Computed values

Task: estimate the HSE result for tetragonal GaAl4N2P3 (I-4m2) ((001) biaxial strain, ε = +0.8%).
Answer: volume per atom 15.8 Å³/atom

Task: estimate the r2SCAN+D3(BJ)-ATM result for tetragonal Y3PtZn2 (P4/mmm).
Answer: volume per atom 21.8 Å³/atom

Q: What does HSE give for tetragonal CaMgBiH (P4/nmm)?
A: The volume per atom is 22.0 Å³/atom.

When Te3SeO8 (P-1) is measured, the volume is 14.64 Å³/atom (diffraction).
Task: estimate the MACE-MPA-0+D3(BJ) (machine-learned potential) result for orthorhombic Te3SeO8 (Ama2).
Answer: volume per atom 16.2 Å³/atom

Task: estimate the r2SCAN+rVV10 result for Au5Ag (P-6m2).
Answer: volume per atom 17.2 Å³/atom

Task: estimate the r2SCAN-L result for GaBNP (P3m1).
Answer: volume per atom 12.2 Å³/atom

Task: estimate the PET-OMAD-S (machine-learned potential) result for monoclinic Ag3SbS2Se2 (C2).
Answer: volume per atom 24.9 Å³/atom

Q: What does PET-OMat-S (machine-learned potential) give for Mg2ScZrAu2In2 (P-4m2)?
A: The volume per atom is 20.4 Å³/atom.